DFT results

TiGeO4 (space group I-4m2), -2.4% biaxial strain in the (110) plane by GGA-PBEsol => volume 11 Å³ per atom
LaZnSi (space group P4/nmm) by HISS => volume 23 Å³ per atom
Sc2CoRu2Ir (space group C2/m) by HSE => volume 16 Å³ per atom
Ta2RuCu (space group Cmmm) by HSE => volume 15 Å³ per atom
chalcopyrite silver aluminum selenide, -1% uniaxial strain along [001] by HSE => volume 25 Å³ per atom [experimental value: unstrained AgAlSe2 (I-42d): volume 23.83 Å³/atom (diffraction)]
KBeP (space group P63/mmc) by PET-OMAD-S (machine-learned potential) => volume 20 Å³ per atom
RaNiBr6 (space group R-3m) by GGA-PBEsol => volume 28 Å³ per atom
BaSr2S3 (space group P-3m1) by GGA-PBEsol => volume 28 Å³ per atom
BeZn3Se3Te (space group Pmm2) by HISS => volume 23 Å³ per atom
Sc2N (space group P63mc) by rMS-RPBEl => volume 16 Å³ per atom
SrAl2Te4 (space group I422) by PBEsol+D3(BJ) => volume 30 Å³ per atom
wurtzite MgSe (space group P63mc) by r²SCAN+D3(BJ)-ATM => volume 26 Å³ per atom
SnGe3Se8 (space group P-4) by PET-MAD-S 1.6 (machine-learned potential) => volume 29 Å³ per atom
Na3As-type lithium phosphide, at 6 GPa by r²SCAN (remark: doubtful) => volume 13 Å³ per atom [experimental value: Li3P (P63/mmc) at ambient pressure: volume 14.63 Å³/atom (167 K, diffraction)]
Zr2TaNbGe2 (space group Immm), +3% biaxial strain in the (001) plane by r²SCAN => volume 19 Å³ per atom
RbScSbH (space group P3m1) by r²SCAN+D3(BJ)-ATM => volume 31 Å³ per atom
ZnCo2Ga (space group Fm-3m) by GGA-PBEsol => volume 11 Å³ per atom
YCo3B2 (space group P6/mmm), at 20 GPa by HSEsol => volume 10 Å³ per atom [experimental value: YCo3B2 (P6/mmm) at ambient pressure: volume 11.18 Å³/atom (diffraction)]
scandium tantalate (space group I41/a) by r²SCAN+D3(BJ)-ATM => volume 11 Å³ per atom
Sn5Si7 (space group Cm), at 3 GPa by SG4 => volume 26 Å³ per atom
MgGa5O8 (space group F-43m) by r²SCAN-L => volume 11 Å³ per atom
NbNi2Zn3 (space group P4/mmm) by HSE => volume 13 Å³ per atom
Cu2HgBrCl2I (space group P1), +1.6% biaxial strain in the (001) plane by HSE => volume 29 Å³ per atom
CsCd4Bi3 (space group P4/mmm) by r²SCAN => volume 34 Å³ per atom
In5N4P (space group R3m), -0.75% uniaxial strain along [0001] by HSE => volume 17 Å³ per atom
Na2Sb2STe2Se (space group P1) by r²SCAN => volume 31 Å³ per atom
ZrTiMoCu (space group F-43m) by MS-PBEl => volume 16 Å³ per atom
Sr2IrZn (space group Cm) by MACE-MPA-0 (machine-learned potential) => volume 33 Å³ per atom
wurtzite indium phosphide (space group P63mc), -0.8% biaxial strain in the (11-20) plane by Vashishta (force field) => volume 26 Å³ per atom [experimental value: unstrained InP (F-43m): volume 25.41 Å³/atom (diffraction)]
AgCuBr6 (space group R-3) by GGA-PBEsol => volume 26 Å³ per atom
VWSi2C4 (space group P3m1) by MS-PBEl => volume 11 Å³ per atom
MnCo2AgN (space group P4/mmm) by LDA (remark: doubtful) => volume 10 Å³ per atom